We ran DFT-PBEsol on BeZn3S4 (space group P-43m) and found that its mass per unit volume is 3.873 g/cc, its average nearest-neighbor distance is 2.199 Å, its a-axis length is 5.229 Å and its mean interatomic distance between sulfur and its 4 nearest neighbouring atoms is 2.267 Å.

We ran DFT-PBEsol on arsenic at the tin position in antifluorite dicalcium stannide (1 out of 8) (remark: doubtful: the moment doesn't fit the electron count, so bands are partly filled on this k-mesh) and found that its calculated max. energy gap near EF is 0.416 eV and its calculated energy gap between occupied and unoccupied states is 0.000 eV. In experiments on undoped Ca2Sn (Pnma), the band gap is 0.9 eV (298 K, from conductivity slope or optical absorption edge, not stated which).

When a (001)-oriented surface of Co8In (space group I4/mmm) (3.6-Å-thick slab) is calculated with DFT-r2SCAN, the net magnetic moment μ is 1.67 μB per atom.

We ran DFT-PBEsol on NaRuPb2O6 (space group P21/c) (remark: doubtful) and found that its lowest zone-centre optic mode frequency (negative when imaginary) is 46.33 cm⁻¹.

When a (110)-oriented surface of SrAuAs (space group I41md) (12.4-Å-thick slab) is calculated with DFT-r2SCAN, the calculated direct gap Eg,dir is 0.409 eV.

When Ni2CuAl5 (space group R3m) is calculated with MACE-MPA-0 (machine-learned potential), the modulus of rigidity (Hill average) is 37.67 GPa, the modulus of elasticity (Hill average) is 100.9 GPa, the C11 is 136.5 GPa, the C12 is 83.60 GPa, the C13 is 75.99 GPa and the C33 is 207.3 GPa.

We ran DFT-HSE06 on a (010)-oriented surface of Mg5CdS6 (space group C2/m) (11.1-Å-thick slab) and found that its electron affinity χ is 3.12 eV.

When a (001)-oriented surface of AuCu3Al2 (space group I41/amd) (17.2-Å-thick slab) is calculated with BLYP (remark: doubtful: it includes the strain energy of another functional's geometry), the surface energy per unit area is 1.18 J/m^2.

When Cr2Co3Ni3 (space group Pmmm) is calculated with r²SCAN+rVV10, the N(E) within ~0.4 eV of EF is 1.194 states/eV per atom, the spin polarization P close to the Fermi level is 23.80 % and the largest local spin magnetic moment μ_spin is 2.193 μB.

When a (001)-oriented surface of Hf6Fe5Co (space group Immm) (19.8-Å-thick slab) is calculated with MACE-MPA-0 (machine-learned potential), the surface energy per unit area is 1.93 J/m^2.

When I substituting for Se in Ge2S3Se (space group Cm) (16.7% I) is calculated with r²SCAN+D3(BJ), the a-axis length is 10.75 Å, the unit-cell parameter b is 5.952 Å, the lattice constant c is 6.094 Å, the average distance from the dopant site to its 2 nearest neighbors is 2.742 Å and the relative change in volume per atom is 2.050 %.

When Se substituting for O (5-fold site) in YVO3 (space group Pnma) (1 in 24) is calculated with B3PW91 (remark: doubtful), the calculated max. energy gap near EF is 2.414 eV, the calculated energy gap between occupied and unoccupied states is 2.414 eV, the net spin magnetization integrated over the cell is 12 μB and the largest local spin magnetic moment μ_spin is 1.848 μB. Experiment gives YVO3 (Pnma) an optical gap of 1.6 eV (at a low temperature, by spectroscopic ellipsometry, on a single crystal).

We ran DFT-r2SCAN on a neutral missing indium atom (site 4 of 5) in In5AlN6 (space group P3m1) (vs. pure elements, 36 atoms/cell) and found that its E_f is 6.41 eV.

We ran DFT (LDA) on germanium at the nitrogen position in caesium nitrite (CsNO2) (space group P3121) (x_Ge = 16.7%) (remark: doubtful) and found that its calculated max. energy gap near EF is 1.050 eV.

When a sheet of BiTeCl (space group P63mc) (3 layers) is calculated with HSE06@PBE (remark: doubtful), the electron affinity χ is 3.86 eV.

We ran PET-OMAD-S (machine-learned potential) on MgZr2Rh (space group P4mm) and found that its modulus of rigidity (Hill average) is 46.44 GPa, its modulus of elasticity (Hill average) is 118.5 GPa, its C11 is 155.6 GPa, its C12 is 73.05 GPa, its C13 is 61.51 GPa and its C33 is 106.6 GPa.

When S substituting for P in Sr2PAt (space group R-3m) (1 in 7) is calculated with PET-MAD-S 1.6 (machine-learned potential), the ΔE_sub is -2.08 eV.

When InBiO2 (space group R-3m) is calculated with OFR2 (remark: doubtful: it includes the strain energy of another functional's geometry), the formation energy from the elements is -1.31 eV atom⁻¹.

When Bi4Sb2SeTe8 (space group Cm) is calculated with DFT (LDA), the direction-averaged hole mass mh (harmonic mean) is 0.192 m0.

When Ti3Te (space group Pm-3n) is calculated with DFT-HSE06, the N(E) within ~0.4 eV of EF is 1.063 states/eV per atom.

When Ba2LiAg3In2Ge2 (space group Pmm2) is calculated with DFT-r2SCAN, the formation energy from the elements is -0.34 eV atom⁻¹.

When a (101)-oriented surface of Ba5Mg4In4 (space group C2/m) (4.7-Å-thick slab) is calculated with AM05, the calculated Eg is 0.00 eV.

We ran SOGGA on ordered HgS0.4Te0.6 (space group F222) and found that its calculated energy gap between occupied and unoccupied states is 0.000 eV.

When PtPdAgB (space group R3m) is calculated with DFT-r2SCAN, the N(E) within ~0.2 eV of EF is 0.209 states/eV per atom and the avg. Fermi velocity vF is 7.794 10⁵ m/s.

We ran DFT-r2SCAN on Ga4PBi2Sb (space group P-42m) and found that its bulk elastic modulus is 53 GPa.

We ran PET-OMAD-S (machine-learned potential) on Pd5AuIn6 (space group P2/m) (remark: doubtful; without LO-TO splitting) and found that its highest Γ-point phonon frequency is 164 cm⁻¹.

We ran DFT-r2SCAN on a (0001)-oriented surface of Fe2Co2Al (space group R-3m) (4.1-Å-thick slab) (remark: doubtful: it includes the strain energy of another functional's geometry) and found that its surface energy per unit area is 2.71 J/m^2.

We ran PET-OMAD-S (machine-learned potential) on a neutral Nb-on-Mg antisite in MgNb2Ir3 (space group P4/mmm) (24-atom cell, from the pure elements) and found that its E_f is -0.38 eV.

When arsenic at the nitrogen position (site 5 of 6) in barium diazide (BaN6) (space group P21/m) (1 out of 48) is calculated with DFT-HSE06, the a-axis length is 5.476 Å, the unit-cell parameter b is 4.392 Å, the lattice constant c is 9.856 Å and the relative change in volume per atom is 1.439 %.

When a neutral Ge-on-Te antisite (site 2 of 3) in Ge4SeTe3 (space group Cm) (32-atom cell, from the pure elements) is calculated with DFT (LDA) (remark: doubtful: it includes the strain energy of another functional's geometry), the E_f is 1.32 eV.

We ran DFT-r2SCAN on zirconium at the lanthanum position in La6RhCo2 (space group P-31m) (1 out of 18) and found that its a-axis length is 7.073 Å, its lattice constant c is 6.606 Å, its average distance from the dopant site to its 3 nearest neighbors is 2.564 Å and its relative change in volume per atom is -2.317 %.

When PbCdSe2 (space group P63mc) is calculated with PET-OMat-S (machine-learned potential), the formation energy from the elements is -0.51 eV atom⁻¹.